Calculated properties

compound	symmetry	method	calculated bandgap [eV]	measured
triclinic C6H24N4O8	P-1, #2	HSE06	6.18	-
orthorhombic NiMnSnTe3	Cmcm, #63	r2SCAN+rVV10	0.00	-
monoclinic Tl6Se2S	C2/m, #12	HSE06	0.72	-
rhombohedral Au2InGe	R-3m, #166	r2SCAN	0.00	-
orthorhombic CdPtRh2O6	Cmmm, #65	HSE06	0.00	-
monoclinic CHKN4O	P21/c, #14	HSE06	5.03	-
orthorhombic CoNi5Pd2	Immm, #71	r2SCAN	0.00	-
tetragonal In2GaF5	P4/mmm, #123	HSE06	3.76	-
rhombohedral Rb2Na2BaBi2	R-3m, #166	HSE06	0.66	-
tetragonal dibismuth tetroxide (BiO2)	P42/mnm, #136	HSE06	0.00	BiO2 (C2/c): optical gap 2.0 eV (at an unstated temperature)
tetragonal bismuth cuprate (Bi2CuO4)	P4/ncc, #130	HSE06	3.09	band gap 1.7 eV
monoclinic C10H18N2O3	P21, #4	HSE06	6.45	-